When TaNbO5 (Pm) (-0.75% uniaxial strain along [100]) is calculated with DFT (PBE), the lattice constant a is 3.837 Å, the lattice constant b is 3.883 Å, the lattice constant c is 6.862 Å, the density is 5.970 g/cm³, the mean distance to the nearest neighbour is 1.933 Å and the shortest distance from O to its first shell of neighbours is 1.877 Å. When Si3Ge5 (No. 215) is calculated with DFT (PBEsol), the lattice constant a is 5.587 Å, the density is 4.260 g/cm³ and the mean distance to the nearest neighbour is 2.415 Å. We ran PBE+U on RbMnF4 (No. 14) and found that its lattice constant a is 6.167 Å, its lattice constant b is 7.962 Å, its lattice constant c is 7.985 Å and its β of the conventional cell is 91.00 °. When it is measured, a = 5.997 Å (9.6 K, neutron powder diffraction, on the paper's own axes). We ran DFT (PBE) on Co2In3Si (Fd-3m) and found that its lattice constant a is 11.59 Å. When NiSi2 (No. 225) is calculated with DFT (PBEsol), the lattice constant a is 5.391 Å, the density is 4.870 g/cm³ and the mean distance to the nearest neighbour is 2.334 Å. In experiments on it, a = 5.41 Å (C1 (CaF2 type)) and the density is 4.89 g/cm³ (cubic). We ran DFT (PBE) on CuGaTi2O6 (No. 146) and found that its lattice constant a is 5.112 Å, its lattice constant c is 13.89 Å, its density is 5.150 g/cm³, its mean distance to the nearest neighbour is 1.918 Å, its shortest distance from Ga to its first shell of neighbours is 1.971 Å and its longest distance from Ga to its first shell of neighbours is 2.103 Å. When Ag2InCrF7 (Imma) is calculated with PBE+U, the lattice constant a is 7.611 Å, the lattice constant b is 11.16 Å and the lattice constant c is 8.104 Å. We ran r2SCAN meta-GGA on Al2NP (R3m) and found that its lattice constant a is 3.461 Å, its lattice constant c is 17.38 Å, its density is 2.734 g/cm³ and its mean distance to the nearest neighbour is 2.027 Å.